Calculated properties

gamma-H2CdO2 (+1% (001) biaxial strain) was studied in GW (G0W0 from PBEsol), where its computed band-gap energy equals 3.33 eV. As measured, H2CdO2 (P-3m1) has a band gap of 4.45 eV (nanostructure, 40 nm, optical absorption).

Within DD-RSH-CAM, ZnCdSeTe (R3m) (+1.6% (10-10) biaxial strain) is found to have a computed minimum direct band gap of 1.554 eV.